Calculated properties

- SrHf(BO3)2 (R-3), (10-14) surface: DFT (r2SCAN) surface energy γ 0.89 J/m2
- Bi2S3 (bismuth(III) sulfide) (R-3m): r2SCAN+rVV10 compression modulus 35 GPa [experiment: Bi2S3 (Pnma): bulk modulus 36.6 GPa]
- FeCo2Si6 (I4/mmm), (103) face: DFT (r2SCAN) electron work function 5.12 eV
- Li2SnS3 (C2/m), (10-1) surface: r2SCAN+rVV10 surface energy γ 0.50 J/m2
- Sr2Hf3O8 (C2/m): r2SCAN0 theoretical direct gap Eg^dir 7.30 eV, crystal density 7.13 g/cm3, energy above the lowest-energy combination of other phases 73 meV atom⁻¹
- Au10Ga2Al33N35 (P3m1): DFT (r2SCAN) magnetic moment 0.00 μB/atom
- BiMgBeO2(AsO4) (P2_1/c): r2SCAN with the gap of HSE06, with independent particles largest principal static electronic refractive index n(0) 1.96, WDD single-effective-oscillator energy Eo 9.4 eV
- CuBeSi3 (P3m1), gap: HSE06, wavelength: 365, period: 100, width: 30, height: 150: Meep, on r2SCAN extinction ratio of the wire grid at 365 nm 37.8 dB, TM transmittance of the wire-grid polarizer at 365 nm 53 %
- Be3SiAs2Se2 (P-4m2): DFT (r2SCAN) theoretical band gap 1.55 eV
- Ga2Se5 (C2), temperature: 900, bands: hse06, carriers: holes, doping: 19: AMSET without the carriers' screening of phonons (r2SCAN's bands fitted to HSE06's, with spin-orbit coupling) AMSET-calculated hole mobility μh at 900 K 3 cm²/(V s), AMSET hole mobility along the second-best axis at 900 K 4 cm²/(V s), relative contribution of polar optical phonons to hole scattering in the pure crystal at 900 K 94 %, Fröhlich scattering rate for holes in the pristine material at 900 K 406.0 per ps, hole mobility at p = 10¹⁹ cm⁻³ and 900 K (AMSET) 2 cm²/(V s), AMSET-predicted p-type electrical conductivity at a carrier density of 10¹⁹ cm⁻³ and T = 900 K 4 S/cm
- CuSbTeSe (R3m): DFT-PBEsol magnetic moment 0.00 μB/atom
- CuAgP4 (P-1), temperature: 600, bands: hse06, carriers: holes, doping: 19: AMSET without the carriers' screening of phonons (r2SCAN's bands fitted to HSE06's, with spin-orbit coupling) relative contribution of polar optical phonons to hole scattering in the pure crystal at 600 K 64 %, Fröhlich scattering rate for holes in the pristine material at 600 K 14.9 per ps, AMSET-predicted p-type electrical conductivity at a carrier density of 10¹⁹ cm⁻³ and T = 600 K 139 S/cm, p-type Seebeck coefficient S (10¹⁹ cm⁻³, 600 K, AMSET) 409 uV/K
- fergusonite yttrium niobate: r2SCAN+rVV10 shear modulus G 67 GPa, Young modulus 176 GPa
- LiAl2VN4 (Pmn2_1): DFT (r2SCAN) magnetic moment 0.00 μB/atom
- wurtzite ZnS (P63mc), temperature: 300: DFT (r2SCAN) largest eigenvalue of κ_lat (r2SCAN, phonon BTE, T = 300 K) 37.37 W/mK, isotropic average of the lattice thermal conductivity tensor at 300 K without isotopic disorder (phonon Boltzmann equation, r2SCAN meta-GGA) 40.06 W/mK, four-phonon scattering fraction for heat-carrying modes at 300 K from the Boltzmann transport equation with r2SCAN 20.8 %, phonon mean free path at 50% cumulative lattice thermal conductivity at 300 K (BTE, r2SCAN) 361.2 nm, lattice thermal conductivity κa at 300 K from r2SCAN BTE calculations 36.06 W/mK, κ_lat,b (300 K, BTE, r2SCAN) 36.06 W/mK [experiment: ZnS (wurtzite, P63mc): thermal conductivity 27 W/(m K) (in the basal plane)]
- BiScTe (P4/nmm): r2SCAN+rVV10 current spin polarisation (positive for majority spin) 0.00 %, rms electron velocity at the Fermi level 6.87 10⁵ m/s, min. plasma freq. over all directions 1.85 eV, product of bulk resistivity and electron mean free path 15.8 10⁻¹⁶ Ω m², ρ × λ (best axis) 11.3 10⁻¹⁶ Ω m², worst-axis ρλ product 74.8 10⁻¹⁶ Ω m²
- CsTlZnSiTe4 (C2/c): hybrid DFT (HSE06) ΔHf -0.56 eV per atom
- Cd2GeAs4 (Pnma): r2SCAN+rVV10 shear modulus G 22 GPa, Young modulus 59 GPa
- W7N (I4/m), (001) face: DFT (r2SCAN) surface energy γ 3.30 J/m2
- Al2Rh4O9 (P-3c1), temperature: 300, mass of: Al, mass: 102.9: Boltzmann equation in r2SCAN, with Al's mass set to 102.9 Tr(κph)/3 at T = 300 K from the phonon Boltzmann equation at the r2SCAN level, with one atomic species assigned a different mass 27.22 W/mK, r2SCAN Boltzmann-transport lattice thermal conductivity κl along the best-conducting direction at 300 K after mass substitution on one element 28.90 W/mK, κ_lat along the lowest-conductivity axis (T = 300 K, BTE, r²SCAN, mass of one atomic species changed) 23.86 W/mK, ratio of κph along the most conductive direction to that along the least conductive at 300 K with one element assigned a different mass (Boltzmann transport, r²SCAN meta-GGA) 1.21, κ_lat (avg., isotopically pure, 300 K, r2SCAN-BTE, mass of one element modified) 27.31 W/mK, mean phonon Γ/ω at 300 K (r2SCAN BTE, atomic mass of one species altered) 0.87 %
- Mg2Si2C2O3 (P-3m1): DFT (r2SCAN) volume per atom 9.7 Å³/atom
- Co2OsGe4 (I4_1/a), (112) face, NSP calculation: DFT (r2SCAN) surface energy γ 1.63 J/m2
- Rb4Ag3O2 (P321): r2SCAN+rVV10 (remark: the magnetic order is undecided) magnetic moment 0.00 μB/atom
- β-boron trioxide: r2SCAN+rVV10 volume per atom 7.4 Å³/atom [experiment: B2O3 (P3121): volume 9.05 Å³/atom (diffraction)]
- CaSnN2 (I4_1/amd): r2SCAN+rVV10 volume per atom 13.2 Å³/atom
- TlAgZn2As2Se6 (I222), (011) face: DFT (r2SCAN) surface energy γ 0.34 J/m2
- CsInSb2As2 (C222_1): hybrid DFT (HSE06) theoretical direct gap Eg^dir 1.53 eV
- GaAlS3 (Cc), temperature: 300: DFT (r2SCAN) c-axis lattice thermal conductivity at 300 K from the Boltzmann transport equation with r2SCAN 12.55 W/mK
- W2Be2C3 (P6_3/mmc), temperature: 300: Boltzmann equation in PET-MAD, on a structure that the potential relaxed and DFT didn't (remark: without scattering by electrons; metallic, and in good metals electrons carry most of the heat; the lattice part leaves out scattering by electrons, so may be too high) mean phonon thermal conductivity κph at 300 K from the Peierls-Boltzmann equation with a learned interatomic potential 67.14 W/mK, highest principal lattice thermal conductivity at 300 K from the Peierls–Boltzmann equation with a machine-learned force field 86.32 W/mK, min. principal κL (300 K, BTE, MLIP) 28.76 W/mK, κL,max/κL,min at 300 K (MLIP, BTE) 3.00, mean phonon thermal conductivity κph at 300 K for isotopically pure material (Boltzmann transport, machine-learned force field) 73.31 W/mK, lattice thermal conductivity κa at 300 K (Boltzmann transport, ML potential) 86.32 W/mK
- CaCo2O4 (Pnma): r2SCAN+rVV10 ΔHf -1.97 eV per atom
- Au3Ge2Si3P6 (I-43m), (211) face: DFT (r2SCAN) (remark: may be polar) surface energy γ 0.91 J/m2
- Li2CrVO4 (P2/m): r2SCAN+U volume per atom 8.8 Å³/atom